| Crystal | Space group | Case | experiment | Theory | Remark | E_vac − E_VBM [eV] |
|---|---|---|---|---|---|---|
| hexagonal WS2 | P63/mmc | two-dimensional structure, 3L | WS2 (R3m): ionisation energy 5.74 eV (film, 1 layer) | optB88-vdW | - | 5.35 |
| InTe | P63/mmc | sheet, 2 layers | - | HSE06@PBE | - | 5.32 |
| rhombohedral ordered PbSe0.5Te0.5 | R-3m | (11-20) facet, 8.9 Å thin film | - | DFT (PBEsol) | - | 4.76 |
| rhombohedral SnBiSbTe4 | R3m | two-dimensional structure, layer number N = 1 | - | HSE06 hybrid DFT | doubtful | 5.21 |
| HfSeS | Cm | sheet, 1 layer | - | PW91 | - | 6.14 |
| orthorhombic Ga2AlAs3 | Imm2 | (010) facet, 18.1 Å thin film | - | HSE06@PBE | - | 5.45 |
| 3R-MoSSe | R3m | two-dimensional structure, layer number N = 1 | - | optB86b-vdW | doubtful | 5.43 |
| rhombohedral MgSnSSe | R3m | (11-20) facet, 5.9 Å thin film | - | HSEsol | - | 5.31 |
| hexagonal TiGe | P63/mmc | (0001) facet, 7.6 Å thin film | - | DFT (PBEsol) | - | 4.65 |
| monoclinic BaSnS2 | P21/c | (010) facet, 18.7 Å thin film | - | r2SCAN meta-GGA | - | 4.03 |
| tetragonal CdZn2Te3 | I-4m2 | (100) facet, 11.0 Å thin film | - | DFT (PBEsol) | - | 5.14 |
| BN | - | two-dimensional structure | - | HSEsol | - | 6.69 |
| CdTiCl6 | C2 | sheet, 2 layers | - | PBE+D3(BJ) | - | 7.77 |
| MgCdSSe | P3m1 | (11-20) surface, 8.3 Å film | - | BLYP | - | 6.04 |
| monoclinic ordered Ga0.75Al0.25P0.5As0.5 | Cm | (010) facet, 7.9 Å thin film | - | revPBE | - | 5.19 |
| orthorhombic Sb2Se3 | Pnma | two-dimensional structure, layer number N = 1 | Sb2Se3 (orthorhombic, Pbnm setting, Pnma): ionisation energy 5.13 eV ((100) face, XPS valence band edge and secondary electron cut-off) | DFT-LDA | - | 5.24 |